DFT results

Compound & Symmetry & Case & experiment & Theory & Remark & Result \\
\hline
TiNi2Al5 & I4/mmm & neutral Al vacancy (13-fold site), 32-atom cell, from the pure elements & - & PET-OMAD-S (machine-learned potential) & - & formation energy 2.3 eV \\
BiSeBr (bismuth selenobromide) & #156 & free-standing 2D crystal, 1 monolayer & - & rVV10 & - & energy of cleavage 0.3 J/m^2 \\
Pd$_3$Ni & - & (0001)-oriented slab, ≈9 Å thick, Pd → Pt substitution at the outermost Pd sites & - & SOGGA & - & calculated E$_{gap}$ 0.0 eV \\
Sr$_2$Pt$_4$Si$_3$ & #5 & neutral He interstitial, 36-atom cell, μ$_i$ = μ$_i$(pure element) & - & r²SCAN & doubtful: the cell, or its vacuum, may be too small for this result & formation energy 1.2 eV \\
InSiTe$_3$ & - & free-standing 2D crystal & - & r²SCAN & - & E$_{vac}$ − E$_{CBM}$ 4.4 eV \\
Sr$_3$Al$_2$Hf$_3$O$_{12}$ & #146 & neutral O interstitial, 40-atom cell, μ$_i$ = μ$_i$(pure element) & - & GGA-PBEsol & doubtful: the cells may differ in a second way, such as a distortion that only some of them made, so their differences needn't come from the stated change & formation energy 0.2 eV \\
CsCu4Se3 & P4/mmm & neutral Cu vacancy, 32-atom cell & - & HSE06 & - & DOS near E$_F$ (about ±0.4 eV) 0.383 states/eV per atom \\
Sr$_3$SiO & #62 & - & volume = 25.54 Å³/atom (diffraction) & SevenNet-0 (machine-learned potential) & - & volume per atom 26 Å³/atom \\
Sc$_6$IrSb$_2$ (10-10) & #189 & 13.2 Å thick film & - & HSE06 & - & calculated E$_{gap}$ 0.0 eV \\
RhCoP (100) & #129 & 3.5 Å thick film & - & HSE06 & - & magnetic moment 0.5 μ_B/atom \\
Ca2Pt2SiGe & P21 & - & - & r²SCAN & - & ΔE$_f$ -1.0 eV per atom \\
Bi$_3$AsSe$_3$ (010) & #11 & 10.5 Å thick film & - & r2SCAN+D4 & doubtful: it includes the strain energy of another functional's geometry & specific surface energy 0.5 J/m^2 \\
Hf$_2$Zn$_2$Ga (110) & #65 & 12.0 Å thick film & - & GGA-PBEsol & - & DOS near E$_F$ (about ±0.2 eV) 0.785 states/eV per atom \\
LiPtSn & #216 & - & - & r²SCAN & - & unit-cell edge length a 6.160 Å; ρ 9.116 g/cm^3; average nearest-neighbour interatomic distance 2.667 Å; mean interatomic distance between lithium and its 4 nearest neighbouring atoms 2.667 Å \\
TiInSn & #11 & - & - & r²SCAN & - & unit-cell edge length a 4.080 Å; lattice constant b 4.100 Å; c lattice constant 7.711 Å; ρ 7.510 g/cm^3; average nearest-neighbour interatomic distance 2.899 Å; mean interatomic distance between indium and its 12 nearest neighbouring atoms 3.132 Å \\
CaTi$_2$O$_4$ & #63 & - & a = 9.718, b = 9.96, c = 3.14 Å (orthorhombic CaTi2O4 type (Bbmm), Bbmm setting, single crystal X-ray diffraction, on the paper's own axes) & r²SCAN & - & unit-cell edge length a 3.072 Å; lattice constant b 9.703 Å; c lattice constant 10.03 Å; ρ 4.438 g/cm^3; average nearest-neighbour interatomic distance 2.044 Å; mean interatomic distance between calcium and its 6 nearest neighbouring atoms 2.359 Å \\
Cd$_2$Hg$_4$Se$_5$S & #1 & - & - & Stillinger-Weber (force field) & - & volume per atom 27 Å³/atom \\
Nb$_5$Fe$_4$Si$_4$ & #87 & neutral Si-site vacancy, calculated in a cell of 26 atoms & - & HSE06 & - & DOS near E$_F$ (about ±0.4 eV) 0.362 states/eV per atom; DOS spin polarization near E$_F$ -1.14 %; net spin magnetization integrated over the cell 21.25 μ_B; maximum local spin moment 3.062 μ_B \\
Zr$_2$TiIn & #123 & neutral Ti-site vacancy, 32-atom cell, μ$_i$ = μ$_i$(pure element) & - & r2SCAN+SOC & doubtful: it includes the strain energy of another functional's geometry & formation energy 1.6 eV \\
Rh$_8$Al (110) & #139 & 22.7 Å thick film & - & vdW-DF2 & - & work function Φ 5.4 eV \\
Ti$_2$NbPd$_9$ & #123 & neutral Nb-site vacancy, 48-atom cell, μ$_i$ = μ$_i$(pure element) & - & r2SCAN+SOC & doubtful: it includes the strain energy of another functional's geometry & formation energy -0.5 eV \\
MgNi$_3$F$_8$ & #166 & free-standing 2D crystal, 2 layers thick & - & rev-vdW-DF2 & - & E$_{vac}$ − E$_{CBM}$ 6.1 eV \\
Pb$_4$Cd$_2$Se$_5$Te (10-10) & #164 & 3.7 Å thick film & - & LAK & - & E$_{vac}$ − E$_{CBM}$ 3.7 eV \\
Ca$_3$Zn & #63 & neutral B interstitial, calculated in a cell of 24 atoms & - & r²SCAN & - & DOS near E$_F$ (about ±0.4 eV) 0.894 states/eV per atom \\